Computed values

Ag5Si in #38, +3% uniaxial strain along [100], other dimensions held
functional: DFT-LDA
computed band gap E_g: 0.00 eV

TiCo2Al in P4/mmm
functional: MACE-MPA-0 (machine-learned potential)
Hill-averaged shear modulus G_H: 82.98 GPa
aggregate Young's modulus Y (VRH): 215.0 GPa
C11: 246.4 GPa
C12: 159.0 GPa
C13: 121.7 GPa
C33: 279.4 GPa

I2S2Zr in #2, +1% biaxial strain in the (001) plane
functional: HSE06+D3
computed band gap E_g: 2.14 eV

Al2As8Ga5In in #5, at 4.5 GPa
functional: r2SCAN meta-GGA
V/N: 22.2 Å3/atom

Hg2Se4TeZn3 in #44
functional: MACE-MPA-0 (machine-learned potential)
V/N: 27.6 Å3/atom

tialite (Al2O5Ti), -1% uniaxial strain along [001]
functional: r2SCAN meta-GGA
a-axis length: 3.610 Å
unit-cell parameter b: 9.358 Å
c-axis length: 9.568 Å
crystallographic density D_x: 3.736 g/cc
average nearest-neighbour interatomic distance: 1.852 Å
minimum first-shell coordination distance d_min of O: 1.826 Å
experiment: Al2O5Ti (pseudobrookite, Cmcm): a = 3.6 Å (Cmcm setting, single-crystal X-ray diffraction, on the paper's own axes); unstrained Al2O5Ti (orthorhombic, Cmcm): density = 3.67 g/cm³ (298 K)

Cu4PdSn in #5
functional: HSE06 hybrid DFT
incompressibility: 125 GPa

Ga3Te4 in #12
functional: PET-OMat-S (machine-learned potential)
V/N: 30.7 Å3/atom

Sb2Sc3Te in #194
functional: r²SCAN-L
computed band gap E_g: 0.00 eV

CsCu2P in I41/amd
functional: HSE06 hybrid DFT
conduction-band effective mass: 0.42 mₑ

SnTe4Y4 in #12, +0.75% biaxial strain in the (100) plane
functional: r2SCAN meta-GGA
a-axis length: 14.59 Å
unit-cell parameter b: 4.413 Å
c-axis length: 10.84 Å
crystallographic density D_x: 5.424 g/cc
average nearest-neighbour interatomic distance: 3.085 Å
minimum first-shell coordination distance d_min of Y: 3.066 Å

Pb2CdSnTe4 in Cmme
functional: DFT (PBEsol)
remark: doubtful: it relaxed to a cell whose proportions differ from the given one's by over 8%
V/N: 31.2 Å3/atom

Fe2Au6Ni in C2/m
functional: mBEEF
remark: doubtful: it includes the strain energy of another functional's geometry
formation enthalpy: -0.02 eV/atom

C11H17NO3 in #1
functional: r²SCAN+D4
formation enthalpy: -0.27 eV/atom

GaNi3 in #139
functional: HSE06 hybrid DFT
incompressibility: 195 GPa

BiSSbTe2 in #8
functional: vdW-DF3-opt2
N(E) within ~0.2 eV of E_F: 0.118 states/eV per atom